Simulation summary

compound & symmetry & case & theory & remark & result & expt. \\
\hline
CaGeAs & P4/nmm, tetragonal & - & a learned potential, on slabs that it relaxed and DFT didn't & - & average surface energy of the equilibrium crystal shape from slabs relaxed with a machine-learned potential rather than DFT 0.46 J m-2; relative area of the predominant {hkl} family on the equilibrium crystal shape (ECS), from MLIP-optimized slabs without DFT reoptimization 62 %; Wulff shape flatness (MLIP-relaxed slabs, no DFT relaxation) 1.22; Wulff shape elongation (MLIP-relaxed slabs, no DFT relaxation) 1; Wulff shape sphericity (MLIP-relaxed slabs, no DFT relaxation) 0.80 & - \\
Ca12Y18ZnGe18 & R-3m, rhombohedral & - & r²SCAN & - & atomic volume 25.6 A^3/atom & - \\
SrCdB2O5 & C2/c, monoclinic & - & HSE06 & - & calculated energy gap 5.11 eV & - \\
Sr3WO6 (tristrontium tungstate) & R-3, rhombohedral & - & DD-RSH-CAM with spin-orbit coupling & - & calculated energy gap 6.31 eV & - \\
Mg3ZnTe4 (010) surface & Pmn21, orthorhombic & - & HSE06, as a correction to r2SCAN+rVV10 & - & ionization energy (HSE06) 6.28 eV; depth of the HSE06 conduction band minimum below the vacuum level 3.24 eV & - \\
In3P6N13 (0001) surface & R3m, rhombohedral & - & r²SCAN & may be polar & surface energy per unit area 1.90 J m-2 & - \\
D0a NbNi3 (001) surface & - & slab: large & r²SCAN & - & ΔE_C* (r2SCAN) 1.99 eV; ΔE_O* (r2SCAN) -1.16 eV; E_ads(C) − E_ads(O) (r2SCAN) 3.15 eV & - \\
InAl4P5 & Cmc21, orthorhombic & - & r²SCAN & - & shear modulus 46 GPa; modulus of elasticity in tension 118 GPa & - \\
YFe2O5 & Pbam, orthorhombic & - & r2SCAN+U & - & net spin moment 0.00 μB/atom & - \\
Ta2O5 (tantala) & Fm-3m, cubic & - & HSE06 & - & calculated energy gap 4.60 eV & Ta2O5 (Amm2): band gap 4.0 eV (powder, diffuse reflectance) \\
MgCdGe2N4 & Pc, monoclinic & - & r2SCAN+rVV10 & - & atomic volume 12.3 A^3/atom & - \\
YCuAs2 & P4/nmm, tetragonal & - & r2SCAN+rVV10 & - & E_form -0.96 eV atom⁻¹ & - \\